First-principles data

DFT-HSE06 gives orthorhombic LaYMn$_2$Os$_2$P$_4$ (C222, orthorhombic) a bulk modulus K of 141 GPa.

DFT-r2SCAN predicts that calcite-type GaBO$_3$ has an E$_f$ of -2.37 eV/atom.

DFT-r2SCAN gives InGa3AsN3 (Pm) an average distance d$_{avg}$ from As to the 4 nearest atoms of 2.355 Å and an average distance d$_{avg}$ from N to the 4 nearest atoms of 2.063 Å.

rVV10 predicts that monoclinic SnPt$_2$S$_2$Se$_4$ (C2/m, monoclinic) has a mean atomic volume of 22.5 A^3/atom.

r²SCAN+SOC gives tetragonal NbPt$_2$ (I4/mmm, tetragonal) a density of states N(E) averaged over approximately E$_F$ ± 0.2 eV of 0.452 states/eV per atom and a Fermi velocity averaged over the Fermi surface of 4.764 10⁵ m/s.

DFT-r2SCAN predicts that CuAu-ordered AlGaN2 (P-4m2) has a theoretical density of 4.746 g/cc, an avg. NN distance r$_{NN}$ of 1.906 Å, an average distance d$_{avg}$ from Al to the 4 nearest atoms of 1.891 Å and an average distance d$_{avg}$ from Ga to the 4 nearest atoms of 1.951 Å.

rev-vdW-DF2 predicts that tetragonal Cd$_4$BiTeSBr (I-4m2, tetragonal) has an E$_f$ of -0.37 eV/atom.

HSE03 gives Br4K2NaRb (P2/m, No. 10) (+3% biaxial strain in the (001) plane, other dimensions held) a calculated direct gap E$_g$,dir of 4.916 eV.

AM05 predicts that tetragonal CrPt$_4$ (I4/m, tetragonal) (remark: not the ground state) has a density of states N(E) averaged over approximately E$_F$ ± 0.2 eV of 1.570 states/eV per atom, a degree of spin polarisation around E$_F$ of 26.58 % and a highest spin magnetic moment among all atomic sites of 2.459 μ_B.

DFT-HSE06 gives orthorhombic Cu$_2$CdSnS$_2$Te$_2$ (Fmm2, orthorhombic) an E$_f$ of -0.40 eV/atom.

DFT (LDA) predicts that Si5C (P3m1) (at 4 GPa) has a mean atomic volume of 15.8 A^3/atom.

DFT-HSE06 predicts that tetragonal Pd$_2$AgSn (P4/mmm, tetragonal) (remark: doubtful) has a Fermi velocity averaged over the Fermi surface of 8.310 10⁵ m/s.

DFT-r2SCAN gives LuMoO4Br (P-1) a calculated band gap of 2.24 eV.

PET-OMat-S (machine-learned potential) gives tetragonal Zr$_4$PdAu (P4/mmm, tetragonal) a mean atomic volume of 20.7 A^3/atom.

CAM-B3LYP gives trigonal Sn$_2$TiS$_2$Se$_4$ (P-3m1, trigonal) (ε$_{biax}$ = +3% in the (0001) plane) a calculated band gap of 3.30 eV.

r²SCAN-L gives orthorhombic CaZrO$_3$ (Pnma, orthorhombic) (remark: doubtful: it includes the strain energy of another functional's geometry) an E$_f$ of -3.52 eV/atom. When it is measured, the formation enthalpy is -1766.9 kJ/mol (perovskite, 298.15 K).

WC gives cubic Sc$_4$FeRu$_3$ (Im-3m, cubic) a net magnetization of 0.21 μB per atom.

DFT-r2SCAN predicts that Sc4PAsBi2 (P2/m) (+1.8% shear strain between [010] and [001]) (remark: without LO-TO splitting) has a highest Γ-point phonon frequency of 281 cm-1.

DFT-PBEsol gives hexagonal LiLa$_2$C$_3$O$_9$F (P-6m2, hexagonal) a bulk modulus K of 98 GPa.

DFT-r2SCAN gives monoclinic Cd$_2$Zn$_2$Se$_3$Te (C2, monoclinic) a bulk modulus K of 54 GPa.

DFT-PBEsol gives Sc2CrN3 (I4/mmm) (remark: not the ground state) a density of states N(E) averaged over approximately E$_F$ ± 0.2 eV of 0.318 states/eV per atom, a degree of spin polarisation around E$_F$ of 66.15 %, an isotropic shear modulus μ (Hill approximation) of 166.8 GPa, a Hill Young's modulus E$_H$ of 398.7 GPa, an elastic tensor component C$_{11}$ of 452.3 GPa and an elastic tensor component C$_{12}$ of 117.3 GPa.

DFT-HSE06 gives rhombohedral CdZn$_3$Se$_4$ (R3m, rhombohedral) an E$_f$ of -0.83 eV/atom.

HSEsol gives cubic CaYCuAl (F-43m, cubic) a lowest zone-center optical phonon frequency (negative if imaginary) of 69.56 cm-1.

DFT-HSE06 predicts that tetragonal LaMo$_2$Si$_2$C (P4/mmm, tetragonal) (+1.6% [110] uniaxial strain) has a lowest zone-center optical phonon frequency (negative if imaginary) of 121.8 cm-1.

DFT-PBEsol gives tetragonal PtAu$_2$In (P4/mmm, tetragonal) a unit cell dimension a of 4.069 Å, a c of 4.137 Å, a theoretical density of 17.06 g/cc and an avg. NN distance r$_{NN}$ of 2.877 Å.

vdW-DF-C09 predicts that Ta2W2Ru (C2/m) has a density of states N(E) averaged over approximately E$_F$ ± 0.2 eV of 0.728 states/eV per atom.

DFT-r2SCAN predicts that tetragonal Ga$_2$Se$_2$Te (I4$_1$md, tetragonal) has a unit cell dimension a of 7.342 Å, a c of 10.82 Å, a theoretical density of 4.838 g/cc, an avg. NN distance r$_{NN}$ of 2.453 Å and an average distance d$_{avg}$ from Se to the 3 nearest atoms of 2.458 Å. In experiments on Ga2Se2Te (I41md), a = 7.261, c = 10.72 Å (diffraction).

DFT-PBEsol predicts that rhombohedral MgZn$_4$Se$_5$ (R3m, rhombohedral) (remark: without LO-TO splitting) has a highest Γ-point phonon frequency of 321 cm-1.

DFT-r2SCAN predicts that MgPbCdSnTe4 (P2/m) has a theoretical density of 6.614 g/cc, an avg. NN distance r$_{NN}$ of 3.081 Å, a unit cell dimension a of 7.654 Å, a lattice parameter b of 4.418 Å, a c of 7.666 Å and a lattice parameter β (conventional cell) of 109.5 deg.

MACE-MPA-0 (machine-learned potential) predicts that Ca2Pd3Au (R-3m) has an elastic tensor component C$_{44}$ of 31.66 GPa, a Poisson's ratio (Hill) of 0.298, a polycrystalline longitudinal sound velocity of 3.931 km/s, a speed of sound (shear waves, polycrystal) of 2.109 km/s and a Debye temperature Θ$_D$ from the average sound velocity of 258.7 K.

DFT-PBEsol predicts that tetragonal ScPtPdZn (I-4m2, tetragonal) has a bulk modulus K of 160 GPa.

SG4 predicts that Ba2IrO4 (I4/mmm) (+1% biaxial strain in the (110) plane) has a density of states N(E) averaged over approximately E$_F$ ± 0.2 eV of 0.529 states/eV per atom, a ΔE vs. the undeformed cell of 1.692 meV atom⁻¹ and an avg. in-plane stress (+ = tension) of 1.966 GPa.